Ti3O5 (C2/c): theory against experiment

### Volume
| source | value | notes |
|---|---|---|
| lab | 10.68 Å³/atom | 300 K, diffraction |
| HSE06 | 12.84 Å³/atom | calculated |

### Density
| source | value | notes |
|---|---|---|
| lab | 4.35 g/cm³ | γ, monoclinic, X-ray density |
| HSE06 | 3.61 g/cm³ | calculated |